Formula & Space group & System & lab value & Functional & Remark & V/N [Å³/atom] \\
\hline
ZrTaC2 & P4/mmm & - & - & PBE & - & 12 \\
ordered Ca0.5Sr0.5TiO3 & #123 & - & - & PBEsol & - & 12 \\
GaAlP2 & R3m & -2.4% biaxial strain in the (0001) plane & - & PBEsol & - & 20 \\
gadolinium orthoaluminate & #167 & +1% strain applied along the [1-100] axis & unstrained GdAlO3 (Pnma): volume 10.38 Å³/atom (295 K, diffraction) & PBE & doubtful: the cells may differ in a second way, such as a distortion that only some of them made, so their differences needn't come from the stated change & 11 \\
ordered Zr0.75Ti0.25O2 & #115 & - & - & revPBE & - & 11 \\
Hf3VCN3 & #38 & antiferromagnetic order between adjacent (100) planes & - & PBE & - & 11 \\
Ga3Al3N4As2 & Pmm2 & +1% uniaxial strain along [010] & - & PBEsol & - & 14 \\
ZnCdSn2O6 & R3 & +1.2% uniaxial strain along [0001] & - & PBE & - & 13 \\
Co2FeAl & Fm-3m & - & - & revPBE & - & 12 \\
vanadium mononitride & #186 & - & VN (Fm-3m): volume 8.82 Å³/atom (293 K, diffraction) & PET-MAD-S 1.6 (machine-learned potential) & - & 11 \\
sulphur & #221 & +1% strain applied along the [111] axis & unstrained S (Fddd): volume 25.76 Å³/atom (298 K, diffraction) & vdW-DF-C09 & doubtful: the k-mesh, or the interpolation on it, may be too coarse & 17 \\
CaCNAs & #160 & - & - & RPBE+SOC & - & 24 \\
alpha-copper(I) gallium oxide & - & - & volume 11.32 Å³/atom (diffraction) & r2SCAN+SOC & - & 11 \\
ordered Si0.5Ge0.5 & #53 & biaxially strained by -1% in the (001) plane & - & r²SCAN & - & 21 \\
Heusler TiFe2Sn & #225 & biaxially strained by -0.5% in the (001) plane & unstrained TiFe2Sn (Fm-3m): volume 13.96 Å³/atom (diffraction) & CHGNet 0.3.0 (machine-learned potential) & - & 14 \\
defect chalcopyrite CdAl2Te4 & - & - & - & LDA & - & 30 \\
K2AgVSe4 & #70 & biaxially strained by -1% in the (001) plane & unstrained K2AgVSe4 (Fddd): volume 28.67 Å³/atom (diffraction) & PBEsol & - & 27 \\
CdSn2Te3 & P-3m1 & - & - & r²SCAN & - & 31 \\
AlGa3Sb4 & P-43m & -3.6% biaxial strain in the (110) plane & - & MACE-MPA-0+D3(BJ) (machine-learned potential) & - & 28 \\
ScInGa2O6 & #146 & - & - & MACE-MPA-0 (machine-learned potential) & - & 11 \\
AuCuGa2O4 & #187 & at a pressure of 6 GPa & - & PET-OMat-S (machine-learned potential) & - & 12 \\
ordered Sr0.5Ca0.5ZrO3 & #121 & -1% strain applied along the [001] axis & - & PBEsol & - & 13 \\
CaIn2Si2 & #99 & biaxially strained by -1% in the (001) plane & - & PBEsol & - & 27 \\
Mn2FeNi & #123 & biaxially strained by -2.25% in the (100) plane & - & PBEsol & - & 11 \\
MnAu & #221 & - & - & PBEsol & not the ground state & 16 \\
ordered CdS0.25Se0.25Te0.5 & #6 & at a pressure of 0.5 GPa & - & PBE & - & 31 \\
Co3Ni3PdZn & #99 & - & - & PBEsol & - & 11 \\
NbW2Mo & #10 & - & - & r²SCAN & - & 16 \\
Bi2ScFeO6 & #8 & - & - & PBE & - & 15 \\
ordered In0.5Ga0.25Al0.25Sb & #111 & - & - & PBE & - & 33 \\
PbZnTe2 & #140 & at a pressure of 2 GPa & - & LDA & - & 26 \\
HfSn2S6 & C2/m & at 1.5 GPa & - & PBE+D3(BJ) & - & 21 \\